Simulation summary

At the DFT (LDA) level, HgBe2S3 (P3m1) shows a hole mass (harmonic mean over directions) of 0.517 m_e. According to WC, ordered In0.5Al0.5N (R3m) (under biaxial strain of +1.6% in the (0001) plane) has a hole mass (harmonic mean over directions) of 0.319 m_e. According to DFT (LDA), ordered Rb0.25Na0.75Br (Pm-3m) has a hole mass (harmonic mean over directions) of 0.902 m_e, a shear modulus (Hill average) of 10.88 GPa, a Young's modulus (Hill average) of 28.15 GPa, a highest zone-centre vibration of the computed cell of 180.7 cm⁻¹, an energy of mixing from NaBr and RbBr in the Fm-3m structure of 77.94 meV/atom and a Poisson's ratio (Hill average) of 0.294. According to DFT-PBE, zinc-blende CdTe (F-43m) (at 4 GPa) has a hole mass (harmonic mean over directions) of 0.167 m_e. In the lab, CdTe (F-43m) at ambient pressure shows a hole mass of 0.72 mₑ (of the heavy hole).